{"compound": "ordered Ta₂W₀.₅Mo₀.₅", "space_group": "#123", "method": "r²SCAN+SOC", "density of states N(E) averaged over approximately EF ± 0.2 eV [states/eV per atom]": 0.926}
{"compound": "Co₄NiCu(112̄0) slab", "space_group": "#156", "system": "3.7 Å thick layer", "method": "GGA-PBEsol", "density of states N(E) averaged over approximately EF ± 0.2 eV [states/eV per atom]": 1.270, "DOS spin polarization near EF [%]": -73.40, "maximum local spin moment [Bohr magnetons]": 1.945}
{"compound": "UHg₂", "space_group": "#191", "method": "optB86b-vdW+SOC", "density of states N(E) averaged over approximately EF ± 0.2 eV [states/eV per atom]": 1.538, "maximum local spin moment [Bohr magnetons]": 2.736, "magnitude of the largest atomic orbital magnetic moment [Bohr magnetons]": 1.937}
{"compound": "Ir2Ni", "space_group": "I4/mmm", "method": "DFT-LDA", "density of states N(E) averaged over approximately EF ± 0.2 eV [states/eV per atom]": 1.293, "mean Fermi velocity ⟨vF⟩ [10⁵ m/s]": 4.033}
{"compound": "MgYPdAu(1 1 0) slab", "space_group": "#216", "system": "9.6 Å thick layer", "method": "GGA-PBEsol", "density of states N(E) averaged over approximately EF ± 0.2 eV [states/eV per atom]": 0.619}
{"compound": "AgCu2Al4", "space_group": "R-3m", "system": "(10-11) surface, 12.0 Å film", "method": "r²SCAN", "density of states N(E) averaged over approximately EF ± 0.2 eV [states/eV per atom]": 0.338}
{"compound": "VCu₂", "system": "(101) thin film, approx. thickness: 10 Å, orientation: {331} (parent cubic basis), substitution: Au for outermost Cu", "method": "GGA-PBEsol", "density of states N(E) averaged over approximately EF ± 0.2 eV [states/eV per atom]": 0.940, "DOS spin polarization near EF [%]": -0.04, "maximum local spin moment [Bohr magnetons]": 0.433}
{"compound": "ScFeGe", "space_group": "#139", "method": "HSE", "density of states N(E) averaged over approximately EF ± 0.2 eV [states/eV per atom]": 0.354, "DOS spin polarization near EF [%]": -48.70, "maximum local spin moment [Bohr magnetons]": 2.229, "observed": "ScFeGe (P-62m): ordered moment 0.53 μB (for Fe, at 4 K, by neutron diffraction, on a single crystal)"}